[vdW-DF2] ZrHfS₃Te (Cm, no. 8): energy of formation = -1.54 eV per atom
[r2SCAN-L] HfIr (P4/mmm): energy of formation = -0.94 eV per atom [expt.: HfIr (phase not stated): formation enthalpy -196.1 kJ/mol (crystal structure not reported)]
[DFT-HSE06] yttrium iridium cobalt oxide (YIrCoO₆) (P312, no. 149) (remark: not the ground state): energy of formation = -1.65 eV per atom
[MACE-MPA-0 (machine-learned potential)] Sc-Zr-Ag-Ga compound ScZrAg₄Ga₂ (P-6m2, no. 187): energy of formation = -0.20 eV per atom
[DFT-PBEsol] potassium tantalate (R-3, no. 148): energy of formation = -2.70 eV per atom [expt.: KTaO3 (perovskite, Pm-3m): formation enthalpy -2.919 eV/atom (powder, calorimetry)]
[RPA@r2SCAN] Ti2TaSn (Fm-3m): energy of formation = -0.22 eV per atom
[DFT (LDA)] Mg-Zr-Ir-Ga compound MgZrIrGa (F-43m, no. 216): energy of formation = -0.62 eV per atom
[DFT-r2SCAN] Rh-Ni-Ga compound Rh₃NiGa₂ (P-3m1, no. 164): energy of formation = -0.54 eV per atom
[rVV10] Zr₃Te₃SSe₂ (Cm, no. 8): energy of formation = -1.13 eV per atom
[DFT (LDA)] Y4ScAlN6 (C2/m) (remark: doubtful: it includes the strain energy of another functional's geometry): energy of formation = -1.86 eV per atom
[rev-vdW-DF2] InGaSb2 (Cm) (remark: doubtful: it includes the strain energy of another functional's geometry): energy of formation = -0.07 eV per atom
[DFT (LDA)] Ba-Mg-Cu compound BaMgCu (P-6m2, no. 187): energy of formation = 0.06 eV per atom